DFT results

Formula, Symmetry, Case, Functional, Remark, Result, measured
rhombohedral LaAuGa2, R-3m, "+3% biaxial strain parallel to (0001), zero out-of-plane strain", r2SCAN, without LO-TO splitting, highest optical phonon frequency at Γ 156 1/cm, -
tetragonal Ag2Bi2O2SSe, P4mm, -, SevenNet-0+D3(BJ) (machine-learned potential), -, elastic constant C44 24.21 GPa; ν (Hill average) 0.340; longitudinal sound speed in the polycrystalline material 3.591 km s⁻¹; transverse elastic wave velocity in the polycrystal 1.769 km s⁻¹; elastic Debye temperature θ_D 225.1 K, -
CoP2O6, P-31m, on the lattice of CoAs2O6, HSE06, -, largest on-site spin moment 2.793 Bohr magnetons, -
K2BaMo2O8, R-3m, -2% uniaxial strain along [1-100], r²SCAN+D3(BJ)-ATM, -, ε_∞ (isotropic average) 2.956; zero-frequency electronic refractive index (directional average) 1.719, -
cubic MoTi, Pm-3m, -, HSE06, -, V/N 15.5 Å³ per atom, -
monoclinic Cd4MgHgSe5Te, Cm, -, LMBJ, -, electron effective mass m* 0.17 m_e, -
monoclinic AgCuO2, C2/m, -, PBEsol+DMFT, -, largest persistent d-electron local moment in the paramagnet 0.211 Bohr magnetons; largest instantaneous d-shell magnetic moment 0.796 Bohr magnetons; m*/m_band 1.371, -
cubic MgYAu4, F-43m, -, r2SCAN, -, N(E) within ~0.2 eV of E_F 0.537 states/eV per atom, -
Cs2NaLiTeSe, I212121, -, r²SCAN+D3(BJ), -, ε_∞ (isotropic average) 3.966; zero-frequency electronic refractive index (directional average) 1.992, -
NaPt2Se3, R-3m, -, r²SCAN+D3(BJ), -, electron effective mass m* 0.29 m_e, -
KCN, Pnma, -, HSE06, -, V/N 39.6 Å³ per atom, -
cubic YNi, Pm-3m, -, HSE06, -, V/N 19.2 Å³ per atom, YNi (Pnma): volume = 20.34 Å³/atom (diffraction)
hexagonal HfSTe, P6_3mc, -, PET-OMAD-S (machine-learned potential), doubtful: it includes the strain energy of another functional's geometry, E_form -1.19 eV/atom, -
cubic MgCu4In, F-43m, cell parameters taken from YCu4In, revTPSS, -, N(E) within ~0.2 eV of E_F 0.473 states/eV per atom, -
tetragonal CaRh2GaSi, I4mm, at 5 GPa, optB88-vdW, -, V/N 17.1 Å³ per atom, -
tetragonal Y3Cu, P4/mmm, -, PBEsol, -, ab-plane electron-phonon resistivity at 300 K 46.58 μΩ cm; phonon resistivity ρ_ph parallel to c at T = 300 K 120.9 μΩ cm; electron-phonon coupling parameter 0.662; electron MFP at 300 K 2.457 nm, -